DFT results

Calculations on Sc2ZrS5 (space group C2/m) with r2SCAN+D3 yield a calculated band gap of 1.35 eV.
With r2SCAN+rVV10, we obtain for cubic perovskite NiAgF3 a calculated band gap of 1.39 eV.
With HSE06, we obtain for Fe2O3 (space group #163) a net spin moment of 0.00 μB per atom. In experiments on Fe2O3 (maghemite (γ)), the saturation moment per atom is 0.472 μB (0 K).
Calculations on NiCsICl2 (space group #123) with r2SCAN+U+rVV10 yield an E_form of -1.23 eV/atom.
Calculations on Pt3Si (space group Pm-3m) with r²SCAN yield a mass per unit volume of 17.44 g/cm^3, a decomposition energy (negative if stable) of 266 meV/atom, a cohesive energy per atom of 5.74 eV/atom and a DOS at EF of 0.34 per eV per atom. When Pt3Si (phase not stated) is measured, the density is 17.549 g/cm³ (X-ray).
Calculations on Cr2VWO8 (space group C2/m) with r2SCAN+U yield a mass per unit volume of 6.29 g/cm^3 and a decomposition energy (negative if stable) of 6 meV/atom.
With PBEsol, we obtain for Heusler MnNi2Sb (space group #225) (remark: the magnetic order is undecided) a net spin moment of 0.97 μB per atom. Experimentally, it has a saturation moment per atom of 0.88 μB (L2_1).
Calculations on Nb2Sr2Ba2O9 (space group #176) with r2SCANh yield an E_form of -3.17 eV/atom.
Calculations on NbRb3Te4 (space group #217) with r2SCAN+rVV10 yield an E_form of -0.95 eV/atom.
Calculations on Li7Au2As3 (space group Imm2) (no spin) with r²SCAN yield a cell volume per atom of 14.9 A^3/atom.
Calculations on FeKGeO4 (space group #173) with r2SCAN+U yield a mass per unit volume of 3.35 g/cm^3.
With r²SCAN, we obtain for Fe24Lu2C (space group #123) a largest atomic magnetic moment of 2.91 μB, a saturation magnetic polarisation Js of 2.05 T, an abs((N_↑ − N_↓)/(N_↑ + N_↓)) at EF of 32 % and a ferromagnetic stabilization energy relative to the lowest competing magnetic order of 130 meV per magnetic atom.
With PBE, we obtain for CdHg2F4 (space group #166) an E_form of -1.58 eV/atom.
Calculations on Cr2F5 (space group C2/m) with r2SCAN+U yield a cell volume per atom of 14.2 A^3/atom. Experimentally, Cr2F5 (C2/c) has a volume of 12.87 Å³/atom (diffraction).
With r²SCAN, we obtain for MnW3B4 (space group #25) (non-spin-polarized) an E_form of -0.30 eV/atom.
Calculations on PtNa2Se2 (space group #36) with r2SCAN+rVV10 yield a mass per unit volume of 6.01 g/cm^3 and a cohesive energy per atom of 3.70 eV/atom.
Calculations on PtLi2O2 (space group #12) with r²SCAN yield a cell volume per atom of 10.6 A^3/atom.
With r2SCAN+U, we obtain for AlCoO3 (space group #155) (non-spin-polarized) a bulk modulus B of 265 GPa.
Calculations on HfGaSi (space group Cmcm) with r²SCAN yield a cell volume per atom of 16.9 A^3/atom.
With r²SCAN, we obtain for Al3Ni2La (space group #63) a mass per unit volume of 5.55 g/cm^3, a decomposition energy (negative if stable) of -22 meV/atom, a cohesive energy per atom of 4.66 eV/atom and a DOS at EF of 0.43 per eV per atom.
Calculations on SrLiSb (space group #189) with PBE yield an E_form of -0.94 eV/atom.
Calculations on Ba5H8Cl2 (space group #160) with r2SCAN+rVV10 yield an E_form of -1.12 eV/atom.
With r2SCAN+U, we obtain for VO2Cl (space group #46) a calculated band gap of 1.75 eV.
With r2SCAN+rVV10, we obtain for V2NaF6 (space group #162) (remark: the magnetic order is undecided) a net spin moment of 0.56 μB per atom.